DFT results

With hybrid DFT (HSE06), we obtain for HgF [I4/mmm] a theoretical band-gap energy of 2.28 eV. Calculations on Ni₄CaB [P6/mmm] with DFT (r2SCAN) yield an average volume per atom of 12.2 Å3/atom. In the lab, it shows a volume of 12.68 Å³/atom (diffraction). With DFT-PBE, we obtain for Cs3Ag3Sb2 [R-3m] a total magnetic moment per atom of 0.00 μ_B/atom. Calculations on CuI-V with HSE06+D3 yield a theoretical min. direct gap of 2.87 eV, a density of 6.37 g cm⁻³ and an energy relative to competing phases of 15 meV/atom. In experiments on CuI (F-43m), the density is 5.653 g/cm³ (288 K). In experiments on CuI (γ, F-43m), the band gap is 3.1 eV (direct). With phonons alone in r2SCAN, at 300 K, we obtain for YThB2N2 [Amm2] an electron MFP at 300 K from r²SCAN of 16.3 nm. With anisotropic Eliashberg theory in PBEsol, we obtain for Cu₂LaNaSb₂ [P-6m2] an anisotropic Eliashberg Tc of 0.0 K. With DFT (r2SCAN), we obtain for CeLiPO [P4/nmm] a total magnetic moment per atom of 0.00 μ_B/atom. Calculations on MgZnO₄H₄ [P2/m] with r2SCAN+rVV10, averaged at 300 K yield an average hole effective mass of 1.55 m0.